DFT results

compound & symmetry & system & theory & average volume per atom [Å^3/atom] & experimental value \\
\hline
hexagonal Mn6BSi2 & P-62m & ferromagnetic (0001) planes stacked antiferromagnetically & r2SCAN & 11.2 & - \\
Pt4Zn3Al & I4/mmm & - & r²SCAN+SOC & 14.2 & - \\
cubic GaLaO3 & - & - & MACE-MPA-0 (machine-learned potential) & 12.0 & GaLaO3 (Pnma): volume = 11.74 Å³/atom (diffraction) \\
orthorhombic CuRuCaSi2 & F222 & F222 ordered phase & PBEsol & 16.1 & - \\
trigonal LaSrNaBr6 & P3 & - & PBEsol & 28.3 & - \\
monoclinic Sn4K4As2SbP & Cm & - & PBEsol & 31.4 & - \\
CS2 & Pbcn & - & rev-vdW-DF2 & 26.0 & - \\
UAg2Si2 & I4/mmm & - & HSEsol & 18.3 & - \\